PBEsol predicts that In4NPAs2 (P3m1, no. 156) (+3% biaxial strain in the (10-10) plane) (remark: without LO-TO splitting) has a maximum zone-center phonon frequency (no LO-TO splitting) of 470 cm-1. PBEsol predicts that V2Ta2C3 (R3m, no. 160) (remark: without LO-TO splitting) has a maximum zone-center phonon frequency (no LO-TO splitting) of 693 cm-1. BEEF-vdW gives B4P3Sb (P3m1, no. 156) (remark: without LO-TO splitting) a maximum zone-center phonon frequency (no LO-TO splitting) of 789 cm-1. PET-MAD-S 1.6 (machine-learned potential) gives InNaCs2I4 (P2/m, no. 10) (remark: without LO-TO splitting) a maximum zone-center phonon frequency (no LO-TO splitting) of 112 cm-1. r2SCAN+rVV10 gives MnSnS4 (P2/m) (+4.5% shear strain between [010] and [001]) (remark: without LO-TO splitting) a maximum zone-center phonon frequency (no LO-TO splitting) of 358 cm-1. HSEsol gives AuMg2Eu (Cmcm, no. 63) (remark: without LO-TO splitting) a maximum zone-center phonon frequency (no LO-TO splitting) of 234 cm-1. PBEsol predicts that vacancy-ordered double perovskite cesium titanium bromide (remark: without LO-TO splitting) has a maximum zone-center phonon frequency (no LO-TO splitting) of 249 cm-1. PBEsol+U gives Li6S2Se (I4/mmm, no. 139) (remark: without LO-TO splitting) a maximum zone-center phonon frequency (no LO-TO splitting) of 478 cm-1. r2SCAN+D3(BJ) gives ordered In2S1.5Se0.5Te (R3m, no. 160) (remark: without LO-TO splitting) a maximum zone-center phonon frequency (no LO-TO splitting) of 270 cm-1. MACE-MPA-0+D3(BJ) (machine-learned potential) predicts that BaOCl (C2/m) (remark: without LO-TO splitting) has a maximum zone-center phonon frequency (no LO-TO splitting) of 802 cm-1. PBEsol predicts that AlPt5 (P-62m, no. 189) (on the lattice of Pt5In) (remark: without LO-TO splitting) has a maximum zone-center phonon frequency (no LO-TO splitting) of 181 cm-1. PBEsol predicts that Cd2NF (I41/amd, no. 141) (remark: without LO-TO splitting) has a maximum zone-center phonon frequency (no LO-TO splitting) of 416 cm-1. PET-OMat-S (machine-learned potential) gives TaZrSi2 (P21/m, no. 11) (remark: without LO-TO splitting) a maximum zone-center phonon frequency (no LO-TO splitting) of 413 cm-1. r²SCAN gives tellurium trioxide (TeO3) (P6322, no. 182) (remark: without LO-TO splitting) a maximum zone-center phonon frequency (no LO-TO splitting) of 814 cm-1. r²SCAN predicts that CdZn3O4 (R3m) (-0.8% biaxial strain in the (11-20) plane) (remark: without LO-TO splitting) has a maximum zone-center phonon frequency (no LO-TO splitting) of 591 cm-1. GFN1-xTB (tight binding) predicts that 3R-tungsten disulfide (+4.5% shear strain between [1-100] and [11-20]) (remark: without LO-TO splitting) has a maximum zone-center phonon frequency (no LO-TO splitting) of 445 cm-1. As measured, unstrained WS2 (P63/mmc) has a highest zone-centre phonon of 438.3 cm⁻¹ (powder, 300 K, infrared reflectance). SOGGA11 gives silver thiophosphate (Ag3PS4) (P-43m, no. 215) (remark: without LO-TO splitting) a maximum zone-center phonon frequency (no LO-TO splitting) of 437 cm-1. SevenNet-l3i5+D3(BJ) (machine-learned potential) gives AgRbO2 (Pmmm, no. 47) (on the lattice of KAgO2) (remark: without LO-TO splitting) a maximum zone-center phonon frequency (no LO-TO splitting) of 563 cm-1. PET-OMat-S (machine-learned potential) gives Bi3Cs3Te2SSe3 (Cm, no. 8) (remark: without LO-TO splitting) a maximum zone-center phonon frequency (no LO-TO splitting) of 189 cm-1. PET-OMAD-S (machine-learned potential) gives CuLi2PS4 (I-4, no. 82) (remark: without LO-TO splitting) a maximum zone-center phonon frequency (no LO-TO splitting) of 506 cm-1. PBEsol gives Nb3MoC2N2 (P3m1, no. 156) (remark: without LO-TO splitting) a maximum zone-center phonon frequency (no LO-TO splitting) of 716 cm-1. rVV10 predicts that 2H-chromium disulfide (+1.8% shear strain between [11-20] and [0001]) (remark: without LO-TO splitting) has a maximum zone-center phonon frequency (no LO-TO splitting) of 487 cm-1. r²SCAN gives Ga4HgP4Te (R3m, no. 160) (remark: without LO-TO splitting) a maximum zone-center phonon frequency (no LO-TO splitting) of 370 cm-1. r²SCAN gives HgCu2SiSTe2Se (Cm, no. 8) (+3.6% shear strain between [001] and [010]) (remark: without LO-TO splitting) a maximum zone-center phonon frequency (no LO-TO splitting) of 469 cm-1.